compound	symmetry	case	theory	remark	result	experimental value
monoclinic HfCd3Mg3O8	C2/m	-	DFT (PBEsol)	-	transverse speed of sound in a polycrystal 2.877 km/s; elastic Debye temperature 415.8 K	-
tetragonal ZrHfSi2O8	I-4	+2.4% biaxial strain in the (001) plane, other dimensions held	HSE06 hybrid DFT	-	computed smallest direct gap 6.021 eV	-
MgRh3B	Pm-3m	-	MACE-MPA-0 (machine-learned potential)	-	volume 13.7 Å³/atom	-
Y2HfZrN2O4	C2	-	MACE-MPA-0+D3(BJ) (machine-learned potential)	-	shear modulus (Hill average) 83.40 GPa; Young's modulus (Hill average) 217.9 GPa; Poisson's ratio (Hill average) 0.306; longitudinal speed of sound in a polycrystal 6.644 km/s; transverse speed of sound in a polycrystal 3.509 km/s; elastic Debye temperature 493.8 K	-
rhombohedral SnCaSe2	R-3m	-	r²SCAN0	-	computed smallest direct gap 2.230 eV	-
trigonal HgBr2	P3m1	on the lattice of CdBr2	DD-RSH-CAM	-	computed smallest direct gap 3.550 eV	unstrained HgBr2 (Cmc21): band gap = 3.5 eV (end member of Hg(Br,I)2 series)
Ga2SeS	R3m	+1% uniaxial strain along [1-100]	SevenNet-l3i5+D3(BJ) (machine-learned potential)	-	lowest optical phonon at the zone centre (negative if imaginary) 14.08 cm⁻¹	-
cubic BiNa2Cs	Fm-3m	-	r2SCAN meta-GGA	-	hole mass (harmonic mean over directions) 0.174 m_e	-
Li5AlO4	P2/m	-	DFT (PBEsol)	-	volume 7.8 Å³/atom	Li5AlO4 (Pmmn): volume = 9.36 Å³/atom (diffraction)
tetragonal Cd4MgO5	I-4	-2.25% uniaxial strain along [001]	PBEsol0+SOC	without LO-TO splitting	top optical phonon 526 cm-1	-
Ga2AlAsSeS2	Cm	-	TASK	-	mean electron mass 0.23 m_e	-
cubic Ru2Nb	Fd-3m	-	HSE12	-	Poisson's ratio (Hill average) 0.344; longitudinal speed of sound in a polycrystal 6.356 km/s; transverse speed of sound in a polycrystal 3.103 km/s; elastic Debye temperature 420.6 K	-
rhombohedral Cd2Pb3S2Se3	R3m	-	DFT (PBEsol)	without LO-TO splitting	top optical phonon 227 cm-1	-
orthorhombic GaCu5	Cmmm	+2% biaxial strain in the (001) plane	DFT-LDA	-	computed band gap 0.00 eV	-
trigonal Zn2SeCl2	P-3m1	-	rVV10	-	bulk modulus 36 GPa	-
Ba4Se2STe	Pmmm	-	DFT (PBEsol)	-	energy of formation -2.00 eV/atom	-